Computed values

Compound; Space group; System; Theory; Remark; Net moment [μB per atom]; lab value
Mn3Sn2; Pnma, No. 62; -2.25% biaxial strain in the (001) plane, other dimensions held; DFT-HSE06; -; 2.46; -
Co10CuPd; Cm; -; DFT (LDA); -; 1.32; -
EuS2; P2_1/c, No. 14; -; r²SCAN+SOC; -; 2.06; -
ZrTiCo2; Fm-3m, No. 225; -; OFR2; -; 0.47; -
FeGeAl; I4mm; -; DFT-PBEsol; -; 0.33; -
Fe3CoNi8; Cmmm, No. 65; +1.5% biaxial strain in the (001) plane; DFT-PBEsol; -; 1.26; -
CrNi5; P4/mmm; -; DFT-PBEsol; -; 0.32; -
UIr2Ge2; I4/mmm, No. 139; +3% biaxial strain in the (001) plane, other dimensions held; optB86b-vdW; not the ground state; 0.47; -
MnFeCo2Ni6; P21/m; -; DFT-HSE06; -; 1.52; -
H4CrO2Cl2; C2/m, No. 12; spins 120° spiral; WC; -; 0.00; -
RuInF6; R-3m, No. 166; -; DFT-r2SCAN; not the ground state; 0.38; -
V3NiO8; Cm, No. 8; -; DFT (LDA); -; 0.18; -
LaFeO3; P4/mbm, No. 127; -; DFT (LDA); -; 0.62; LaFeO3 (orthorhombic perovskite, Pnma): saturation moment per atom 0.0088 μB (single crystal, in a saturating field, weak ferromagnetic moment of canted antiferromagnet, bulk)
Rh3Ni; R-3m; -; DFT (LDA); -; 0.14; -
Mn4Ir3PtSn4; P-43m, No. 215; spins parallel; optPBE-vdW; -; 1.19; -
MgNiO2; Pmmm, No. 47; -; PBEsol+SOC; -; 0.00; -
Nb2VS4Te2; P3m1, No. 156; -; optPBE-vdW; -; 0.14; -
Co2Pt; P-3m1, No. 164; +2% biaxial strain in the (0001) plane, other dimensions held; DFT-PBEsol; -; 1.25; -
Cd5MnPt6; Immm, No. 71; -; DFT-HSE06; -; 0.40; -
VMnFeGa; F-43m; +2.4% uniaxial strain along [111]; DFT-r2SCAN; doubtful; 1.09; unstrained VMnFeGa (alloy, disordered L2_1-type Heusler, Fe/Mn mixed 50:50, Fm-3m): saturation moment per atom 0.23 μB (5 K, isothermal magnetization)
CoMn2TiO6; R3, No. 146; -; OFR2; -; 0.50; -
CrAlF6; Fm-3m, No. 225; -; Hartree-Fock; -; 0.38; -
CoFeBi2O8; Cmmm, No. 65; at 1.5 GPa; DFT-HSE06; -; 0.41; -
MoRuIrO6; P-3m1, No. 164; P-3m1 order with 33% unlike pairs; optPBE-vdW; not the ground state; 0.21; -
VCo; Pm-3m, No. 221; +3% uniaxial strain along [111]; DFT-r2SCAN; -; 0.99; -
CoAg; R-3m, No. 166; at 8 GPa; DFT-HSE06; -; 0.99; -
MnFeGe; Pmmn, No. 59; -; DFT (LDA); -; 1.48; -
CrSe; P6_3/mmc, No. 194; -; MS0; -; 2.00; -
Hf2Mn2N; Cmmm, No. 65; -; DFT-HSE06; -; 1.41; -
WC-type VC; -; -; WC; -; 0.25; -
BaCuCrF6; C2, No. 5; -; DFT-r2SCAN; -; 0.33; -
L12 TiCo3; Pm-3m, No. 221; +3% biaxial strain in the (110) plane, other dimensions held; DFT-PBEsol; -; 0.70; -